Compound	Space group	Functional	Atomic volume [Å³/atom]	experiment
tetragonal KAg2NbS4	I-42m	r2SCAN+rVV10	24	-
trigonal CdTa2S4	P3m1	r2SCAN+rVV10	20	-
CoPt3	P63/mmc	DFT (PBE)	15	CoPt3 (Pm-3m): volume = 14.06 Å³/atom (diffraction)
tetragonal RbDySe4	P4/nbm	DFT (r2SCAN)	28	-
tetragonal Ni2Pd4CuZn	P4/mmm	DFT (r2SCAN)	13	-
tetragonal MgRuSi	P4/nmm	DFT (r2SCAN)	17	-
rhombohedral NiSnF6	R-3	DFT (PBE)	14	volume = 13.18 Å³/atom (diffraction)
cubic Ba2CdH6	Fm-3m	DFT (r2SCAN)	15	-